| compound | symmetry | system | measured | method | remark | result |
|---|---|---|---|---|---|---|
| tetragonal Cu$_{2}$RhCo$_{4}$Ni intermetallic | P4/mmm | - | - | rVV10 | doubtful: the result may have an error that comes from the set-up or the analysis | E$_{MAE}$ (easy axis > 0) -0.005 meV/atom; MAE density (easy axis if positive) -0.062 MJ/m³ |
| L10 PtCo | - | +4.5% biaxial strain in the (001) plane, other dimensions held | unstrained PtCo (P4/mmm): magnetic anisotropy constant = 4.9 MJ/m³ | PBEsol | doubtful | E$_{MAE}$ (easy axis > 0) 0.054 meV/atom; MAE density (easy axis if positive) 0.608 MJ/m³ |
| tetragonal Co$_{4}$Pt$_{5}$Zn intermetallic | P4/mmm | - | - | PBEsol | doubtful | E$_{MAE}$ (easy axis > 0) -0.007 meV/atom; MAE density (easy axis if positive) -0.088 MJ/m³ |
| PtCo4Ni | P3m1 | - | - | PBEsol | doubtful | E$_{MAE}$ (easy axis > 0) 0.228 meV/atom; MAE density (easy axis if positive) 3.200 MJ/m³ |
| tetragonal FeIr$_{4}$In$_{3}$ intermetallic | P4/mmm | -2.4% biaxial strain in the (001) plane | - | PBEsol | doubtful | E$_{MAE}$ (easy axis > 0) 0.492 meV/atom; MAE density (easy axis if positive) 5.077 MJ/m³ |
| FeTlAl | I4mm | - | - | PBEsol | doubtful | E$_{MAE}$ (easy axis > 0) 0.096 meV/atom |
| trigonal Rh$_{5}$Co intermetallic | P-3m1 | -0.5% biaxial strain in the (0001) plane | - | rVV10 | doubtful: differences from other cells or methods may come from unequal k-meshes, smearings or other settings | E$_{MAE}$ (easy axis > 0) 0.025 meV/atom; MAE density (easy axis if positive) 0.284 MJ/m³ |
| NiAg3 | P4/nmm | on the lattice of NiPt3 | - | PBEsol | doubtful: the differences between the cells may be largely numerical noise or rounding | E$_{MAE}$ (easy axis > 0) -0.010 meV/atom; MAE density (easy axis if positive) -0.119 MJ/m³ |
| CrIr5As | P4/mmm | on the lattice of CrPt5As | - | PBEsol | doubtful | E$_{MAE}$ (easy axis > 0) -0.425 meV/atom |
| MnIr4CuGa2 | P4/mmm | - | - | PBEsol | not the ground state; doubtful | E$_{MAE}$ (easy axis > 0) -1.128 meV/atom; MAE density (easy axis if positive) -13.54 MJ/m³ |
| RaCr2Bi2 | I4/mmm | - | - | PBEsol | not the ground state; doubtful | E$_{MAE}$ (easy axis > 0) -0.810 meV/atom; MAE density (easy axis if positive) -4.422 MJ/m³ |
| orthorhombic CoNiAgCu intermetallic | Pmm2 | +0.5% uniaxial strain along [001] | - | PBEsol | doubtful: differences from other cells or methods may come from unequal k-meshes, smearings or other settings | E$_{MAE}$ (easy axis > 0) 0.062 meV/atom; MAE density (easy axis if positive) 0.807 MJ/m³ |
| MnCoB2 | Pmc21 | at 6 GPa | - | LDA | doubtful | E$_{MAE}$ (easy axis > 0) 0.001 meV/atom; MAE density (easy axis if positive) 0.032 MJ/m³; orbital magnetic moment of the most magnetic element 0.002 μB |
| tetragonal Ir$_{3}$Co intermetallic | I4/mmm | -2% uniaxial strain along [001] | - | PBEsol | doubtful | E$_{MAE}$ (easy axis > 0) -0.426 meV/atom; MAE density (easy axis if positive) -5.214 MJ/m³ |
| tetragonal FeMnPt$_{3}$Ni intermetallic | P4mm | at 6 GPa | - | LDA | not the ground state; doubtful | E$_{MAE}$ (easy axis > 0) 0.194 meV/atom; MAE density (easy axis if positive) 2.416 MJ/m³ |
| hexagonal BaCo$_{2}$Si (barium cobalt silicide) | P6$_{3}$/mmc | -2.4% biaxial strain in the (0001) plane | - | PBEsol | doubtful | E$_{MAE}$ (easy axis > 0) -0.019 meV/atom |